DFT results

Al<sub>2</sub>InGaO<sub>6</sub> [R3, No. 146] by SevenNet-l3i5 (machine-learned potential) → bulk modulus 193 GPa
ZrTa2C3 [Immm], (001) surface, 19.3 Å film by DFT (PBE) → density of states within about 0.2 eV of the Fermi level 0.302 states/eV per atom
CuInSSe [P3m1, No. 156], Pb on the In site, 1 out of 9 by DFT-LDA (remark: doubtful: it includes the strain energy of another functional's geometry) → substitution energy 0.36 eV
CuZnSSe [P3m1], (11-20) surface, 5.7 Å film by DFT (PBEsol) (remark: doubtful: it includes the strain energy of another functional's geometry) → surface energy 0.55 J/m²
GeSiO<sub>4</sub> [P2<sub>1</sub>/c, No. 14], (010) surface, 10.9 Å slab by DFT (PBE) → calculated band gap 2.76 eV
TaS2 [R-3m], sheet, 1 layer by PBE+D3(BJ) → formation energy -1.05 eV per atom
CoAu<sub>3</sub> [Pm-3m, No. 221] by EAM (force field) (remark: not the ground state) → volume 15.5 Å³ per atom
Nb<sub>6</sub>AsP<sub>5</sub> [Imm2, No. 44], (010) surface, 5.0 Å slab by DFT (PBE) (remark: doubtful: it includes the strain energy of another functional's geometry) → surface energy 2.82 J/m²
Mg<sub>4</sub>ZnO<sub>5</sub> [Immm, No. 71], (001) surface, 14.8 Å slab by DFT (PBE) → calculated smallest direct gap 2.023 eV
ThCr2Si2-type BaZn<sub>2</sub>P<sub>2</sub> by AM05 (remark: doubtful: it includes the strain energy of another functional's geometry) → formation energy -0.67 eV per atom
clinoenstatite-type magnesium metagermanate by DFT (PBE) → shortest distance between two atoms 1.728 Å
Sr<sub>2</sub>TiTaO<sub>6</sub> [P4/mmm, No. 123], neutral Sr-site vacancy, periodic cell with 30 atoms by DFT (PBEsol) → mean outward shift of the defect site's first shell of neighbours 0.067 Å, largest shift of a host atom 0.107 Å
InGa2Al2Sb5 [R3m], (11-20) surface, 8.9 Å film by DFT-LDA → ionization energy 4.85 eV
SnCdTe<sub>2</sub> [R-3m, No. 166], (11-20) surface, 4.3 Å slab by DFT-LDA → electron affinity 4.33 eV
MgCuAl2 [Cmcm], (010) surface, 13.8 Å film by DFT (PBEsol) → mean distance to the nearest neighbour 2.526 Å, distance between the film's outermost nuclei 12.48 Å, shortest distance between two atoms 2.470 Å
ε-indium(II) selenide, Bi on the Se site (site 2 of 2), 1 out of 16 by PBE+D3(BJ) (remark: doubtful) → net spin moment of the cell 0.307 μB, largest spin moment on one atom 0.019 μB
gamma-TiCu [P4/nmm], (100) surface, 7.7 Å film by DFT (PBE) → density of states at the Fermi level 0.966 states/eV per atom
PtAs2 [P-3m1], neutral Pt vacancy, 27-atom cell, As-rich by PBE+D3(BJ) → formation energy 1.06 eV
MgZnO<sub>2</sub> [Cm, No. 8] by HSE06@PBE → calculated widest gap near the Fermi level 3.594 eV, calculated gap between filled and empty levels 3.594 eV; vs experiment: MgZnO2 (alloy, P63mc): band gap = 4.5 eV (film)
WZrS<sub>2</sub>Te<sub>2</sub> [P-6m2, No. 187], As on the Te site, 1 out of 8 by rVV10 → density of states within about 0.4 eV of the Fermi level 0.532 states/eV per atom
PbGe [F-43m, No. 216], (110) surface, 4.6 Å slab by DFT (PBE) → ionization energy 4.32 eV
Ca<sub>2</sub>MgP<sub>2</sub>O<sub>8</sub> [R-3m, No. 166] by DFT (PBEsol) → volume 10.9 Å³ per atom
lautite (CuAsS) [Pnma], (010) surface, 5.6 Å film by PBE+D3(BJ) (remark: doubtful: it includes the strain energy of another functional's geometry) → surface energy 0.75 J/m²
HfNbVTiO<sub>8</sub> [Pmmm, No. 47] by DFT (PBEsol) (remark: doubtful) → largest spin moment on one atom 1.448 μB